First-principles data

| formula | space group | experiment | method | volume [Å³/atom] |
|---|---|---|---|---|
| LiPd2Tl | I4/mmm, No. 139 | - | DFT (r2SCAN) | 16 |
| Sr3Zr2O5(O2)2 | Cmc21 | - | r2SCAN+rVV10 | 13 |
| CsAs2F7 | C2/m | - | DFT (r2SCAN) | 18 |
| Li2CaSiO4 | I-42m, No. 121 | volume 10.33 Å³/atom (diffraction) | DFT (PBEsol) | 10 |